Task: estimate the PW91 result for the (11-20) surface plane of GeSi3 [R3m] (5.8-Å-thick slab passivated with hydrogen).
Answer: EA 3.36 eV

Task: estimate the GGA-PBE result for a film with its surfaces parallel to the (100) planes of Sc3In2N5 (slab thickness ca. 9 Å, Miller indices {211} in the underlying cubic lattice, Al substitution at the outermost Sc positions).
Answer: EA 4.32 eV

Q: What does DFT-LDA give for the (11-20) surface plane of MgZnSSe [P3m1] (film thickness 12.1 Å)?
A: The EA is 4.10 eV.

Q: What does rVV10 give for an atomically thin sheet of AuHO2 [Pmn21] (1L) (remark: doubtful)?
A: The EA is 5.22 eV.

Q: What does r²SCAN give for the (110) surface of half-Heusler NbRuSb [F-43m] (10.9 Å film)?
A: The EA is 4.15 eV.

Task: estimate the r²SCAN result for the (11-20) surface of SnSi5 [P3m1] (4.0 Å film, hydrogen-capped).
Answer: EA 2.92 eV

Q: What does HSE give for the (11-20) surface plane of Hg3SSeTe [P3m1] (film thickness 4.5 Å)?
A: The EA is 3.92 eV.

Task: estimate the PBE+D3 result for the (11-20) surface plane of Ge3Si [R3m] (9.8-Å-thick slab passivated with hydrogen).
Answer: EA 3.23 eV

Task: estimate the r²SCAN result for an atomically thin sheet of tungsten disulfide (WS2).
Answer: EA 4.03 eV

Q: What does r²SCAN give for an atomically thin sheet of SnGeS2Se2 [Pm] (1L) (remark: doubtful)?
A: The EA is 5.74 eV.

Task: estimate the r²SCAN result for the (001) surface plane of AgAsO2 [C2] (film thickness 18.9 Å).
Answer: EA 2.70 eV

Task: estimate the B3LYP+D3(BJ)-ATM result for the (0001) surface plane of ilmenite lithium niobate (film thickness 18.9 Å).
Answer: EA 2.15 eV
Experimentally, LiNbO3 (R3c) has an electron affinity of 1.5 eV.

Q: What does DFT-LDA give for the (010) surface of Ge2SSe [Cm] (5.8 Å film)?
A: The EA is 4.55 eV.

Task: estimate the GGA-PBE result for the (100) surface of lautite (CuAsS) [Pnma] (22.9 Å film).
Answer: EA 4.31 eV

Task: estimate the PBE+D3 result for an atomically thin sheet of germanium disulfide (GeS2) [P42/nmc] (1L).
Answer: EA 4.25 eV

Task: estimate the r2SCAN+rVV10 result for the (11-20) surface plane of In3GaN3As [P3m1] (film thickness 3.6 Å).
Answer: EA 3.94 eV

Q: What does GGA-PBE give for the (0001) surface plane of yttria (Y2O3) [R-3c] (film thickness 10.1 Å)?
A: The EA is 1.23 eV.
As measured, Y2O3 (Ia-3) has an electron affinity of 1.84 eV.

Q: What does GGA-PBE give for the (010) surface plane of Ti2N2O [Cc] (film thickness 5.2 Å)?
A: The EA is 4.23 eV.

Task: estimate the DFT-LDA result for an atomically thin sheet of 3R-molybdenum disulphide [R3m] (1L).
Answer: EA 4.39 eV
Measurements on MoS2 (P63/mmc) find an electron affinity of 4 eV.

Q: What does r2SCAN+D3(BJ) give for an atomically thin sheet of Sn3Se4S2 [P-1] (2-layer-thick film)?
A: The EA is 5.23 eV.

Q: What does GGA-PBEsol give for the (010) surface plane of FeNiB2 [P21/m] (film thickness 7.5 Å) (remark: doubtful)?
A: The EA is 5.29 eV.

Q: What does AM05 give for the (100) surface plane of orthorhombic zinc silicon nitride (film thickness 10.5 Å)?
A: The EA is 3.31 eV.

Q: What does GGA-PBE give for the (11-20) surface plane of InGaPSb [R3m] (film thickness 4.3 Å)?
A: The EA is 3.66 eV.

Task: estimate the rSCAN result for an atomically thin sheet of As2SSe2 (remark: doubtful).
Answer: EA 4.23 eV

Task: estimate the WC result for an atomically thin sheet of SnPtSe4 [P2/m] (2-layer-thick film).
Answer: EA 4.63 eV

Task: estimate the PBEsol+D3(BJ) result for the (11-20) surface of ZnSiCS [R3m] (9.9 Å film).
Answer: EA 3.90 eV

Task: estimate the r²SCAN result for an atomically thin sheet of lead selenide (PbSe) [Cmcm] (3-layer-thick film).
Answer: EA 3.26 eV
As measured, PbSe (Fm-3m) has an electron affinity of 4.2 eV.

Task: estimate the HSE06@PBE result for the (001) surface plane of NaCl-type sodium bromide (film thickness 9.1 Å).
Answer: EA 1.95 eV
Measurements on NaBr (Fm-3m) find an electron affinity of 0.4 eV (experimental parameter quoted from the review by Poole et al.).

Task: estimate the r2SCAN+rVV10 result for a sheet of Sn2SSe [Amm2] (3 layers) (remark: doubtful).
Answer: EA 3.74 eV

Q: What does vdW-DF-cx give for a sheet of SnPtS2Se2 [Pm] (3 layers) (remark: doubtful)?
A: The EA is 5.48 eV.

Q: What does GGA-PBE give for a film with its surfaces parallel to the (100) planes of Mg3H2Cl4 (thickness ≈ 7 Å, indices referred to the ordered cell, Br substituted for the outermost Cl)?
A: The EA is 3.02 eV.

Q: What does PBE+D2 give for the (11-20) surface plane of Al2CS [R3m] (film thickness 13.8 Å)?
A: The EA is 3.87 eV.